First-principles data

* orthorhombic NbO2I in Ama2: HSE06 calculated band gap Eg 1.57 eV
* vacancy-ordered double perovskite cesium tellurium chloride: HSE06 calculated band gap Eg 3.29 eV; vs measured: optical gap 2.51 eV (powder, optical absorption edge)
* monoclinic lead metavanadate (PbV2O6) in C2/m: HSE06 calculated band gap Eg 2.75 eV; vs measured: PbV2O6 (Pnma): band gap 2.6 eV
* monoclinic Cd3IBr5 in Cm: HSE06+D3 calculated band gap Eg 3.62 eV
* trigonal BaAlSiH in P3m1: DD-RSH-CAM with spin-orbit coupling calculated band gap Eg 1.14 eV
* tetragonal cadmium indium telluride (CdIn2Te4) in I4/m: HSE06 calculated band gap Eg 1.17 eV; vs measured: CdIn2Te4 (I-4): band gap 1.15 eV (293 K, indirect, unpolarized, optical absorption)
* rhombohedral La2GeI2 in R-3m: HSE06+D3 calculated band gap Eg 0.62 eV
* trigonal LaAcO3 in P3m1: HSE06 calculated band gap Eg 5.25 eV
* LiSbTe2 in R-3m: HSE06 calculated band gap Eg 1.12 eV
* PbHfF6 in Fm-3m: HSE06 calculated band gap Eg 7.08 eV
* monoclinic Mg4H7F in Cm: HSE06 calculated band gap Eg 5.70 eV
* orthorhombic CdIBr in Pmmn: HSE06 calculated band gap Eg 2.99 eV
* orthorhombic Cs2PdAuI5 in Pmm2: r2SCAN+rVV10 calculated band gap Eg 0.67 eV
* rhombohedral Ca3PbS4 in R-3m: HSE06 calculated band gap Eg 2.99 eV
* CsGaS2-mC16 in C2/c: HSE06 calculated band gap Eg 4.30 eV
* tetragonal NaAlSiTe4 in I-4: HSE06 calculated band gap Eg 2.13 eV
* LaCuZnSb2 in P3m1: HSE06 calculated band gap Eg 0.00 eV
* ZrTiCH in P3m1: r²SCAN calculated band gap Eg 0.00 eV
* rhombohedral Tl2ThCl6 in R-3: HSE06 calculated band gap Eg 5.15 eV
* rhombohedral SrPbO2 in R-3m: r²SCAN calculated band gap Eg 1.94 eV
* rhombohedral Ba4Pd3Si5 in R3: PBEsol calculated band gap Eg 0.00 eV
* rhombohedral LiHgAs2O6 in R-3: DD-r2SCANH with spin-orbit coupling calculated band gap Eg 4.67 eV
* Sr2Pb in Pnma: HSE06 calculated band gap Eg 0.28 eV
* hexagonal MgHg2 in P6222: r²SCAN calculated band gap Eg 0.00 eV; vs measured: MgHg2 (tI6 (MoSi2), I4/mmm): band gap 0 eV (a metal, no gap)
* Th3Pd5 in P-62m: r2SCAN+rVV10 calculated band gap Eg 0.00 eV
* Li2MgGeO4 in P2/c: r²SCAN calculated band gap Eg 4.70 eV; vs measured: Li2MgGeO4 (orthorhombic Pmn2_1, Pmn21): band gap 5.47 eV (powder, 300 K, diffuse reflectance spectroscopy)
* orthorhombic PbYCuS3 in Cmcm: r2SCAN+rVV10 calculated band gap Eg 1.80 eV
* rhombohedral SrPb3GeSe5 in R3m, start: r²SCAN: GW (G₀W₀@r2SCAN) calculated band gap Eg 1.13 eV
* monoclinic SrGa4O7 in C2/c: an optimally tuned hybrid with spin-orbit coupling calculated band gap Eg 5.59 eV
* monoclinic Na2TiO3 in C2/m: HSE06 calculated band gap Eg 4.68 eV
* hexagonal CsYHg4 in P6/mmm: r²SCAN calculated band gap Eg 0.00 eV
* cubic NH4GaHBr3 in P213: HSE06+D3 calculated band gap Eg 5.95 eV